Calculated properties

1. Cd3Hg2MgS3Te3 (space group P31m, No. 157): HSE06 heat of formation -0.61 eV/atom
2. CaKI2Br (space group P1, No. 1): r2SCAN heat of formation -2.05 eV/atom
3. Cd4BeMgSe2Te4 (space group C2, No. 5): PBEsol heat of formation -0.51 eV/atom
4. Al2SrC2 (space group P-3m1, No. 164): PBEsol heat of formation -0.13 eV/atom
5. LaTlTe2 (space group R3m, No. 160): PET-MAD-S 1.6 (machine-learned potential) heat of formation -1.35 eV/atom
6. Tl3SbSe3 (space group R3m, No. 160): PBEsol heat of formation -0.30 eV/atom
7. Ga2SrO4 (space group P21/m, No. 11): r2SCAN heat of formation -2.41 eV/atom
8. FrKCl2 (space group R-3m): PBEsol heat of formation -1.95 eV/atom
9. LaZn (space group Imma): AM05 heat of formation -0.25 eV/atom [measured: LaZn (Pm-3m): formation enthalpy = -60 kJ/mol (give or take 0.053, at 298 K, by solution calorimetry in tin)]
10. WVZrSi6 (space group Fmm2, No. 42): PET-MAD-S 1.6 (machine-learned potential) heat of formation -0.28 eV/atom
11. NaRb2P (space group P63/mmc, No. 194): rSCAN heat of formation -0.32 eV/atom
12. MoNi2Ru (space group P4/mmm): LDA heat of formation 0.08 eV/atom
13. In2C3N6 (space group R-3c): r2SCAN+SOC heat of formation -0.07 eV/atom
14. VLiMgO4 (space group Cmcm, No. 63): r2SCAN+D3(BJ)-ATM heat of formation -2.76 eV/atom
15. Cd2Al4Ca3 (space group P-62m, No. 189): PBEsol+SOC (remark: doubtful: it includes the strain energy of another functional's geometry) heat of formation -0.27 eV/atom
16. HgCd3Ti4 (space group I4/mmm, No. 139): PBEsol heat of formation -0.05 eV/atom
17. TiZrNi2O6 (space group R3, No. 146): HSE06 heat of formation -2.59 eV/atom
18. Cu3CsSSe (space group P3m1, No. 156): PET-OMAD-S (machine-learned potential) heat of formation -0.44 eV/atom
19. LaSeS (space group Cm): PBEsol heat of formation -1.77 eV/atom
20. TiCu3 (space group Fm-3m, No. 225): WC heat of formation -0.08 eV/atom
21. MnGa2S4 (space group P-3m1): rVV10 (remark: not the ground state) heat of formation -0.74 eV/atom
22. Al2Zn2La (space group I4/mmm, No. 139): HSE06 (remark: doubtful: it includes the strain energy of another functional's geometry) heat of formation -0.50 eV/atom
23. Cu4RhPtMg2 (space group I4/mmm, No. 139): LDA (remark: doubtful: it includes the strain energy of another functional's geometry) heat of formation -0.27 eV/atom
24. In2CaCl4 (space group C2/m, No. 12): HSE06 (remark: doubtful: it includes the strain energy of another functional's geometry) heat of formation -1.58 eV/atom
25. Ga4CN2O (space group I-42m): RPA@r2SCAN heat of formation -0.69 eV/atom
26. Ti3Ta2Zr (space group P4/mmm, No. 123): optB86b-vdW heat of formation 0.08 eV/atom
27. WSnCu6SeS7 (space group R3m, No. 160): PBEsol heat of formation -0.41 eV/atom
28. Ga2Pt2ScCa (space group P-3m1, No. 164): r2SCAN heat of formation -1.06 eV/atom
29. Au6MgAl (space group Fm-3m): PBEsol heat of formation -0.31 eV/atom
30. ZrZnN2 (space group I-42d, No. 122): PET-OMat-S (machine-learned potential) heat of formation -0.91 eV/atom
31. Pt2NbMg (space group P4/mmm, No. 123): AM05 heat of formation -0.72 eV/atom
32. GaAlWO6 (space group P-31c): LDA (remark: doubtful: it includes the strain energy of another functional's geometry) heat of formation -2.64 eV/atom